Calculations on Ag3Cd3Sn2 (Pmm2) (+1.5% shear strain between [001] and [100]) with GGA-PBEsol yield a calculated bandgap of 0.0 eV.
Calculations on Fe (Im-3m) (bcc starting configuration) with MEAM (force field) yield a K0 of 173 GPa. In the lab, it shows a bulk modulus of 168 GPa (293 K).
With GGA-PBE, we obtain for TaNb2N3 (C2/m) (at 7.5 GPa) a volume per atom of 11 Å^3/atom.
Calculations on NaTe2O6 (Fd-3m) with r²SCAN yield a volume per atom of 15 Å^3/atom.
With GGA-PBEsol, we obtain for KAlZr2O6 (Amm2) a formation energy of -2.9 eV per atom.
Calculations on Zr3Si3N8 (R3) with PET-OMat-S+D3(BJ) (machine-learned potential) yield a K0 of 152 GPa.
Calculations on ScIn3O6 (R3) ((0001)-plane biaxial strain: -0.8%) with LAK (remark: doubtful) yield a hole effective mass (harmonic mean over directions) of 2.224 m_e.
Calculations on RbAgF3 (Pm-3m) (Pm-3m starting model) with GGA-PBE yield a formation energy of -2.0 eV per atom.
With LDA, we obtain for Li5GaN2Te (P4/mmm) an elastic stiffness c13 of 24.23 GPa, an elastic stiffness c33 of 163.2 GPa and an elastic stiffness c44 of 14.94 GPa.
Calculations on Li6ZnS4 (P63mc) with HSE06@PBE yield a calculated direct band gap of 4.055 eV.
With GGA-PBEsol, we obtain for Fe3Co3Pd2Ni4 (Cm) a shortest Ni–X distance (X in the first shell) of 2.455 angstrom and a longest Ni–X distance (X = first-shell neighbor) of 2.642 angstrom.
With vdW-DF-C09, we obtain for HfCl3 (P-31m) a volume per atom of 23 Å^3/atom.
Calculations on Cu3PS2Se2 (C2) (+2.25% shear deformation between [100] and [010]) with HSE06+D4 yield a calculated bandgap of 1.3 eV.
With PET-OMat-S (machine-learned potential), we obtain for SnSi4C5 (P3m1) a lowest optical phonon frequency at Γ (imaginary shown as negative) of 107.8 1/cm.
With rev-vdW-DF2, we obtain for Ge3Ga2Te6 (R3m) ((0001)-plane biaxial strain: +3%) a unit-cell parameter a of 4.235 angstrom, a unit cell dimension c of 59.37 angstrom, a theoretical density of 6.066 g/cm^3, a mean nearest-neighbour distance of 2.856 angstrom, a shortest Te–X distance (X in the first shell) of 2.834 angstrom and a longest Te–X distance (X = first-shell neighbor) of 3.022 angstrom.
Calculations on MgGeO3 (C2/m) (on the lattice of MgSiO3) with GGA-PBE yield a mean nearest-neighbour distance of 1.785 angstrom and a ⟨dNN⟩ (Ge site, 4-fold coordination) of 1.765 angstrom.
Calculations on Zr4Al2SbP (Pm) ((001) plane strained biaxially by +3%, remaining dimensions unchanged) with GGA-PBEsol yield a calculated bandgap of 0.0 eV.
With GGA-PBE, we obtain for Ba4PbSn5O15 (P4/mmm) ((001) plane strained biaxially by +2%, remaining dimensions unchanged) a mean nearest-neighbour distance of 2.281 angstrom, a shortest Sn–X distance (X in the first shell) of 2.047 angstrom and a longest Sn–X distance (X = first-shell neighbor) of 2.130 angstrom.
Calculations on WTiO4 (Cmmm) ([001] axis strained uniaxially by +1%) with GGA-PBEsol yield a longest W–X distance (X = first-shell neighbor) of 2.017 angstrom and an avg. transverse strain εT of -0.315 %.
With GGA-PBEsol, we obtain for a sheet of TaNbO4 a DOS within ~0.2 eV of EF of 0.555 states/eV per atom.
Calculations on PbHgS2 (R3m) with r2SCAN+D3(BJ) yield an electron effective mass of 0.24 m_e.
With GGA-PBEsol, we obtain for MgZnSSe (P3m1) ((0001)-plane biaxial strain: +1.5%) a hole effective mass (harmonic mean over directions) of 0.491 m_e.
Calculations on WSi2C3 (P3m1) with SevenNet-l3i5 (machine-learned potential) yield a formation energy of 0.0 eV per atom.
With GGA-PBEsol, we obtain for Ti4Ni4GeSi3 (Pm) (under an applied pressure of 12 GPa) a unit-cell parameter a of 5.990 angstrom, a cell length b of 3.574 angstrom, a unit cell dimension c of 6.870 angstrom, a theoretical density of 6.584 g/cm^3, a mean nearest-neighbour distance of 2.342 angstrom and a shortest Ge–X distance (X in the first shell) of 2.299 angstrom.
With GGA-PBE, we obtain for C15 HfV2 (Fd-3m) a DOS within ~0.2 eV of EF of 2.128 states/eV per atom.
Calculations on SrTiO3 (Amm2) (+0.8% uniaxial strain along [100]) with GGA-PBEsol (remark: without LO-TO splitting) yield a maximum zone-center phonon frequency (no LO-TO splitting) of 542 1/cm. Experiment gives unstrained SrTiO3 (cubic perovskite, Pm-3m) a highest zone-centre phonon of 546.1 cm⁻¹ (single crystal, 300 K, FTIR reflectivity).
Calculations on Pr2RuFeSi2 (P-4m2) with GGA-PBEsol (remark: doubtful) yield a theoretical density of 7.402 g/cm^3, a mean nearest-neighbour distance of 2.568 angstrom, a unit-cell parameter a of 4.079 angstrom, a unit cell dimension c of 6.674 angstrom and a ⟨dNN⟩ (Pr site, 10-fold coordination) of 3.069 angstrom.
With GGA-PBEsol, we obtain for MgZnO2 (P-6m2) (-1.5% biaxial strain in the (10-10) plane) an electron effective mass of 0.24 m_e.
With HSEsol, we obtain for ScB2N3 (C2/m) (fixed AlB2N3 cell) a calculated bandgap of 2.5 eV.
Calculations on CuAu-ordered Ga2AsP with PW91 yield an electron effective mass of 0.05 m_e.
Calculations on HfTaC2 (Cm) (-2% biaxial strain in the (001) plane) with r²SCAN yield a DOS within ~0.4 eV of EF of 0.236 states/eV per atom and a mean biaxial stress (tension positive) of -14.90 GPa.
Calculations on Ga4Al3P7 (R3m) ((0001)-plane biaxial strain: +2%) with GGA-PBE yield a volume per atom of 22 Å^3/atom.